Calculated properties

Ag6CaGe2 (space group P4/mmm)
functional: r2SCAN-L
formation energy: -0.1 eV per atom

Ni7V (space group Fm-3m)
functional: r²SCAN
remark: doubtful
density of states within about 0.2 eV of the Fermi level: 0.923 states/eV per atom
spin polarisation near the Fermi level: -76.25 %
largest spin moment on one atom: 0.995 μB

Sn2AuCuLa (space group I-4m2), in the LaCuAuGe2 lattice
functional: HSE06
computed band gap: 0.0 eV

Mn3P (space group I-4), uniaxial strain ε = +1.6% along [001]
functional: r²SCAN
magnetic moment: 2.4 μB per atom

MnCo5Sb (space group P4/mmm)
functional: LDA
density of states within about 0.2 eV of the Fermi level: 1.201 states/eV per atom
spin polarisation near the Fermi level: 11.43 %
largest spin moment on one atom: 0.553 μB
magnetocrystalline anisotropy (positive for an easy axis): 0.002 meV/atom
magnetocrystalline anisotropy per volume (positive for an easy axis): 0.027 MJ/m³
orbital moment of the most magnetic element: 0.009 μB

SnHfTe4 (space group C2/m)
functional: r²SCAN
remark: doubtful: it includes the strain energy of another functional's geometry
formation energy: -0.5 eV per atom

Co2O3 (space group Ia-3), in the Mn2O3 lattice
functional: OFR2
remark: doubtful: the cell isn't fully relaxed
density of states within about 0.4 eV of the Fermi level: 0.438 states/eV per atom
spin polarisation near the Fermi level: -19.92 %
largest spin moment on one atom: 1.822 μB

Cu2ZnPbS4 (space group Ama2), on the lattice of Cu2ZnGeS4
functional: SCAN+rVV10
density of states within about 0.4 eV of the Fermi level: 0.246 states/eV per atom

InB4N2Sb3 (space group R3m)
functional: r2SCAN+rVV10
volume: 15 Å³ per atom

CuAg (space group P4/mmm), uniaxial strain ε = -0.75% along [110]
functional: PBEsol
volume: 14 Å³ per atom

AuNb (space group Pnma)
functional: r²SCAN
bulk modulus: 190 GPa

Al2BiLaO6 (space group P4/mmm)
functional: GW (G₀W₀@HSE06)
computed smallest direct gap: 4.917 eV

SnIn2GeO7 (space group Cm)
functional: mBJ
electron effective mass: 0.35 electron masses

HfV3S5Te3 (space group P3m1)
functional: r2SCAN+D3(BJ)
formation energy: -0.9 eV per atom

CH6N4O4 (space group P21/c), at 8 GPa
functional: rVV10
hole mass (harmonic mean over directions): 2.269 m_e

Mn8Ge (space group I4/mmm)
functional: PET-OMat-S (machine-learned potential)
remark: without LO-TO splitting
highest zone-center phonon: 285 cm⁻¹

Ir2CuAl4 (space group R-3m)
functional: PBEsol
volume: 15 Å³ per atom

BaNaTeF (space group P4/nmm)
functional: PET-MAD-S 1.6+D3(BJ) (machine-learned potential)
formation energy: -2.6 eV per atom

Ni4Ti3 (space group I4/mmm)
functional: r²SCAN
volume: 13 Å³ per atom
experimental value: Ni4Ti3 (R-3): volume 13.23 Å³/atom (diffraction)

Ge2SiC (space group R-3m)
functional: rSCAN
density of states within about 0.2 eV of the Fermi level: 0.189 states/eV per atom

NbTe (space group P63/mmc)
functional: r²SCAN
density of states within about 0.2 eV of the Fermi level: 0.435 states/eV per atom
mean Fermi velocity: 4.176 10⁵ m/s

TaNaF6 (space group Fm-3m)
functional: DD-r2SCANH
computed smallest direct gap: 13.08 eV

GaFe8N4 (space group I4/m)
functional: r²SCAN
computed band gap: 0.0 eV

Pt3Pd4 (space group Imm2)
functional: PET-OMat-S (machine-learned potential)
lowest optical phonon at the zone centre (negative if imaginary): 38.90 cm⁻¹

GaPd8Co2 (space group C2/m)
functional: PBEsol+SOC
computed band gap: 0.0 eV

Pd2Co3Ge3 (space group P3m1)
functional: MACE-MPA-0 (machine-learned potential)
elastic constant C44: 36.39 GPa
Poisson's ratio (Hill average): 0.377
longitudinal speed of sound in a polycrystal: 4.289 km/s
transverse speed of sound in a polycrystal: 1.903 km/s
elastic Debye temperature: 267.3 K

Bi4Sc2Ba3 (space group C2/m)
functional: PBEsol
remark: doubtful: the gap is so narrow that the bands may be inverted
electron effective mass: 1.02 electron masses

Al2PtTa4Nb (space group Pm), in the NbMo4PtAl2 lattice
functional: HSE06
computed band gap: 0.0 eV

zeta′-SnAu5, (11-20) in-plane biaxial strain of -1.5%
functional: PET-MAD-S 1.6 (machine-learned potential)
volume: 19 Å³ per atom
experimental value: unstrained SnAu5 (R32): volume 17.88 Å³/atom (diffraction)

Au2Si (space group Fm-3m)
functional: r²SCAN
elastic constant C44: 31.45 GPa
Poisson's ratio (Hill average): 0.390
longitudinal speed of sound in a polycrystal: 3.657 km/s
transverse speed of sound in a polycrystal: 1.553 km/s
elastic Debye temperature: 199.9 K

GeSi3O8 (space group P2/m)
functional: r²SCAN
computed band gap: 4.8 eV

WMn3O6 (space group R-3)
functional: PBEsol
remark: not the ground state
largest spin moment on one atom: 4.270 μB
median energy of the optical transitions: 2.008 eV
experimental value: WMn3O6 (Ni3TeO6-type, R3): ordered moment 4.2 μB (for Mn, 5 K, neutron powder diffraction)